* Ca2Co4B4ON in Cmmm, orthorhombic: PBEsol ρ 5.329 g cm⁻³, average nearest-neighbour interatomic distance 1.819 Å, unit-cell parameter a 4.862 Å, b-axis length 10.26 Å, c 4.862 Å, average bond length from N to its 2 closest atoms 1.441 Å
* ordered MgCdSnSe2.5S0.5 in Cm, monoclinic: r2SCAN+D3(BJ)-ATM (remark: doubtful) electron effective mass 0.25 m_e
* Co2CrSe4 in P-42m, tetragonal, fixed Co2CrS4 cell: rVV10+SOC D(E) averaged from about 0.2 eV below to about 0.2 eV above E_F 0.854 states/eV per atom, max. atomic spin moment m_s 0.673 Bohr magnetons, maximum absolute local orbital moment 0.034 Bohr magnetons
* germanium (Ge) in I4/mmm, tetragonal: PBEsol bulk elastic modulus 73 GPa; vs experiment: Ge (diamond cubic, Fd-3m): bulk modulus 77 GPa
* HfV3CN2 in Imm2: mTASK D(E) averaged from about 0.2 eV below to about 0.2 eV above E_F 0.555 states/eV per atom
* Cd2PbSSeTe in I4mm, tetragonal: revTPSS heat of formation -0.42 eV per atom
* AgMg2GaO4 in I-42m, tetragonal: PBEsol volume per atom 12.6 Å³/atom
* Hg2GeTe4 in I-42m, tetragonal: PBEsol (remark: without LO-TO splitting) ω_max(Γ) 222 cm⁻¹
* PtPd2Ga in Fmmm, orthorhombic: rMS-RPBEl (remark: doubtful: it includes the strain energy of another functional's geometry) heat of formation -0.50 eV per atom
* titanium monofluoride (TiF) in R-3m, rhombohedral, (0001) biaxial strain, ε = +2%: LDA (remark: doubtful: the average over energy may be far from the value at the Fermi level itself, and can even change the other way) D(E) averaged from about 0.2 eV below to about 0.2 eV above E_F 0.413 states/eV per atom, Fermi-surface average of v_F 1.188 10⁵ m/s
* BaSr2Zn3O6 in C2, at 4.5 GPa: LDA calculated band gap E_g 2.36 eV
* potassium metaarsenate (KAsO3) in R-3, rhombohedral: PET-OMat-S (machine-learned potential) volume per atom 13.8 Å³/atom; vs experiment: KAsO3 (P21/c): volume 17.18 Å³/atom (100 K, diffraction)